crystal	space group	system	method	V/N [Å^3/atom]	experimental value
CuBC4N4	P-43m, No. 215	-	r2SCAN+rVV10	15.5	-
HoCu2Ge2	I4/mmm	-	r2SCAN+rVV10	16.3	-
CsAuSiS3	C2/m	-	r2SCAN+rVV10	28.0	-
CsBa2Bi2O7	I4/mmm	-	r2SCAN	17.5	-
open-framework Si (Si24)	Cmcm	-	r2SCAN	21.6	Si (Fd-3m): volume = 20.02 Å³/atom (diffraction)
TiGaSi	Cmcm, No. 63	-	r2SCAN	14.9	-
Ta2VSe6	P-31m, No. 162	-	r2SCAN+rVV10	22.2	-
MgNi2Sn2	Pmmn, No. 59	-	r2SCAN	17.2	-
TcFe6Si	Cmmm	-	r2SCAN	12.0	-
NaCaYMoO6	P2_1, No. 4	spin polarisation off	r2SCAN	12.7	-
V2Se3	C2/m, No. 12	-	r2SCAN+rVV10	20.2	-
ilmenite-type NaNbO3	-	-	r2SCAN	12.8	volume = 12.83 Å³/atom (diffraction)
CaMg3SiN4	I4_1/a, No. 88	-	HSE06	12.0	volume = 12.18 Å³/atom (293 K, diffraction)
LaMgGeSi	I4_1/amd, No. 141	-	r2SCAN	22.1	-
BiO2	C2/c	-	HSE06	14.9	volume = 13.98 Å³/atom (diffraction)
Hf2VAl3	R-3m	-	r2SCAN	17.3	-
Ti5Al2C2N	R-3m, No. 166	-	r2SCAN	12.8	-
Ra4OF6	P42/nmc	-	r2SCAN	23.7	-
Sn2Sb2Te5	P-3m1, No. 164	-	r2SCAN+rVV10	32.3	-
Lu2MnS4	Fd-3m	-	r2SCAN	23.1	volume = 23.26 Å³/atom (diffraction)
La4Pt3Te	P6_3/mmc, No. 194	-	r2SCAN+rVV10	28.8	-
V-phase Nb4Ni4Si7	-	-	r2SCAN	13.1	-
Nb2Mn3Al	P6_3/mmc, No. 194	-	r2SCAN	14.8	-
LiTa3O8	C2/c, No. 15	-	HSE06	11.5	volume = 11.41 Å³/atom (diffraction)